Calculated properties

As measured, ZrO2 (monoclinic, P21/c) has a mean surface energy of 1.9 J/m² (surface enthalpy, derived from calorimetric data). When the (100) surface of ZrO2 (space group Pca21) (7.9 Å film) is calculated with PET-OMat-S (machine-learned potential), the surface energy σ is 1.07 J/m^2.
We ran PBE on a (100) film of Ag2NiSn (about 9 Å thick (on the ordered crystal's own axes), with Co for the outermost Ni) and found that its vacuum work function is 4.49 eV.
We ran LDA on the Na6SbBi(11-20) surface (space group P-6m2, No. 187) (5.4 Å thick film) and found that its electron affinity χ is 2.75 eV.
When Ag on the Cu site (AgCu) in AlCu (space group P4/mmm, No. 123) ((001)-oriented, in-plane biaxial strain of +1.5%, 1 of 16 sites doped) is calculated with PET-OMat-S (machine-learned potential), the substitution energy E_sub is 0.59 eV.
When the rock salt LaSb(001) surface (space group Fm-3m, No. 225) (16.1 Å thick film) is calculated with PBEsol, the surface energy σ is 0.58 J/m^2.
When the ferroelectric LiTaO3(11-20) surface (space group R3c, No. 161) (10.3 Å thick film) is calculated with PET-OMat-S (machine-learned potential), the surface energy σ is 1.13 J/m^2.
In experiments on undoped KI (rocksalt, Fm-3m), the band gap is 6.2 eV. When S on the I site (SI) in KI (space group Immm, No. 71) ((110)-oriented, in-plane biaxial strain of -2.25%, 1 of 16 sites doped) is calculated with r2SCAN0 (remark: doubtful), the calculated largest energy gap near the Fermi level is 3.146 eV.
We ran MACE-MPA-0 (machine-learned potential) on the MnFe6(001) surface (space group C2/m, No. 12) (14.4 Å thick film) and found that its surface energy σ is 2.81 J/m^2.
When the (010) surface of ZrTa3C4 (space group P21/m) (4.8 Å film) is calculated with r²SCAN, the surface energy σ is 3.67 J/m^2.
Measurements on SiO2 (amorphous) find an ionisation energy of 9.4 eV. When the (100) surface of stishovite (SiO2) (space group P42/mnm) (8.4 Å film) is calculated with LDA, the ionisation energy is 8.78 eV.
When ordered Cd0.6Zn0.4S0.6Te0.1Se0.3 (space group P1, No. 1) is calculated with PBEsol, the average electron effective mass is 0.10 mₑ.
When Sb on the Se site (SbSe) (site 2 of 4) in ordered Mo0.5W0.5Se2 (space group P-3m1, No. 164) (1-in-24 replacement) is calculated with MACE-MPA-0+D3(BJ) (machine-learned potential), the substitution energy E_sub is 1.77 eV.
We ran r²SCAN on Si substituting for P (site 1 of 2) in a sheet of AgP2BiS6 (1 in 6) (remark: doubtful: the moment doesn't fit the electron count, so bands are partly filled on this k-mesh) and found that its net spin magnetic moment per cell is 0.500 μ_B and its largest local magnetic moment (spin contribution) is 0.041 μ_B.
Experiment gives AlN (P63mc) an ionisation energy of 9.5 eV (air-exposed epitaxial film, unchanged after sputter and anneal, synchrotron ARUPS). When the (10-10) surface of wurtzite AlN (space group P63mc) (10.8 Å film) is calculated with HSE06@PBE, the ionisation energy is 6.53 eV.
When the ordered Ba0.5Sr0.5HfO3(100) surface (space group I-42m, No. 121) (8.7 Å thick film) is calculated with PBE, the ionisation energy is 5.77 eV.
We ran optB88-vdW on an ultrathin sheet of PAsO4 (space group Pnma, No. 62) (1L nanosheet) and found that its ionisation energy is 8.72 eV.
We ran r²SCAN on ThCr2Si2-type BaPd2As2 and found that its DOS within ~0.4 eV of EF is 0.470 states/eV per atom.
When Li on the Mg site (LiMg) in MgCuSn (space group F-43m, No. 216) (1-in-8 replacement) is calculated with r²SCAN, the lattice constant a is 6.163 Å, the avg. dopant–NN distance (4 neighbors) is 2.670 Å and the relative variation of the volume per atom is -0.667 %.
We ran LAK on the 4H-SiC(10-10) surface (hydrogen-terminated film, 10.7 Å thick) and found that its electron affinity χ is 1.87 eV.
When ordered AlP0.25Sb0.5As0.25 (space group Cm, No. 8) is calculated with LDA, the mh* (harmonic average over directions) is 0.200 mₑ.
We ran MACE-MPA-0 (machine-learned potential) on Ba2TiRuO6 (space group P4/mmm, No. 123) and found that its Voigt–Reuss–Hill shear modulus is 76.76 GPa, its Hill-averaged Young's modulus is 198.8 GPa, its elastic stiffness constant C11 is 265.7 GPa, its elastic stiffness constant C12 is 97.64 GPa, its elastic stiffness constant C13 is 120.6 GPa and its elastic stiffness constant C33 is 247.4 GPa.
When the RbO(100) surface (space group Immm, No. 71) (12.5 Å thick film) is calculated with r²SCAN, the electron affinity χ is 0.56 eV.
When Rb2N2O3Se2S (space group Pm) is calculated with PBEsol (remark: doubtful), the average electron effective mass is 1.23 mₑ.
We ran PBE on PtCu (space group P-6m2) and found that its mean magnitude of the group velocity on the Fermi surface is 7.174 10⁵ m/s.